Simulation summary

1. Sr2ScNbO6 [C2/m, #12]: DFT-r2SCAN theoretical lowest direct bandgap 3.534 eV
2. scheelite ZrGeO4, (100) plane strained biaxially by -1.6%: DD-RSH-CAM theoretical lowest direct bandgap 7.441 eV
3. LiLa2CuO2S2 [P-4m2, #115], (100) in-plane biaxial strain of +1.6%, no out-of-plane cell relaxation: DFT-HSE06 theoretical lowest direct bandgap 3.268 eV
4. GaAlB3N5 [R3m, #160], pressure: 10 GPa: r²SCAN+rVV10 theoretical lowest direct bandgap 3.920 eV
5. ordered ZnSe0.4Te0.6 [R3m, #160]: PBEsol+U theoretical lowest direct bandgap 0.617 eV
6. ordered KAuSe0.5Te0.25S0.25 [Imm2, #44]: HISS theoretical lowest direct bandgap 3.323 eV, hole conductivity effective mass (directional harmonic mean) 0.772 m₀
7. InAlN2 [R3m], +1.5% biaxial strain in the (10-10) plane: evGW0@r²SCAN theoretical lowest direct bandgap 1.811 eV [measured: Al0.5In0.5N (alloy, wurtzite, P63mc): optical gap = 2.56 eV (film, sputtered on sapphire, degenerate n-type 10^20-10^21 cm-3, Burstein-Moss shifted)]
8. GaAl2As3 [C222, #21]: DFT-HSE06 theoretical lowest direct bandgap 2.105 eV
9. CsSrH2F [P4/mmm, #123], (001) in-plane biaxial strain of +3%, no out-of-plane cell relaxation: DFT-HSE06 theoretical lowest direct bandgap 3.846 eV
10. Ag3PS4 [Pmn2_1, #31], (001) plane strained biaxially by +1.5%: DFT-HSE06 theoretical lowest direct bandgap 2.187 eV, strain energy E_s 2.229 meV atom⁻¹, avg. in-plane stress (+ = tension) 1.090 GPa [measured: unstrained Ag3PS4 (Pmn21): optical gap = 2.43 eV (at room temperature, by diffuse reflectance)]
11. ordered Sc0.5Al0.5N [C2/m, #12]: DFT (LDA) theoretical lowest direct bandgap 1.549 eV
12. wurtzite BP [P6_3mc, #186], (10-10) plane strained biaxially by +1.5%: DFT-HSE06 theoretical lowest direct bandgap 3.553 eV [measured: BP (F-43m): smallest direct gap = 4.25 eV (film, photo- and electroreflectance)]
13. MgGaBi [F-43m, #216]: mBJ theoretical lowest direct bandgap 0.494 eV
14. ScSnTe3 [P-31m, #162]: GW (G0W0 from r²SCAN) theoretical lowest direct bandgap 1.247 eV
15. ordered In0.25Al0.75Sb0.25As0.75 [P3m1, #156], cell parameters taken from GaAl3SbAs3: SCAN theoretical lowest direct bandgap 0.839 eV
16. NaC2Se2 [C2/m, #12]: TASK theoretical lowest direct bandgap 1.465 eV
17. ordered Mg0.5Cd0.5S0.5Se0.5 [P3m1, #156], (0001) plane strained biaxially by +2%: evGW0@r²SCAN theoretical lowest direct bandgap 2.642 eV
18. ScNbO4 [C2/m]: GW (G0W0 from PBEsol) theoretical lowest direct bandgap 5.535 eV [measured: ScNbO4 (monoclinic wolframite-type, P2/c): band gap = 4.8 eV (powder, UV-vis diffuse reflectance)]
19. AlBP2 [P3m1, #156], pressure: 5 GPa: DFT-HSE06 theoretical lowest direct bandgap 2.280 eV
20. Sc2H2FBr3 [P3m1]: HISS theoretical lowest direct bandgap 4.548 eV
21. NaAgSe [Cmme, #67]: DFT-HSE06 theoretical lowest direct bandgap 3.370 eV
22. ZnMoO4 [P2/c, #13], (100) in-plane biaxial strain of -4.5%, no out-of-plane cell relaxation: DD-RSH-CAM theoretical lowest direct bandgap 4.746 eV [measured: unstrained ZnMoO4 (P2/c): band gap = 3.17 eV (powder, diffuse reflectance)]
23. RbCsO [F-43m, #216]: MVS theoretical lowest direct bandgap 2.557 eV
24. BeCd3S2Se2 [R3m]: r²SCAN+rVV10 theoretical lowest direct bandgap 0.499 eV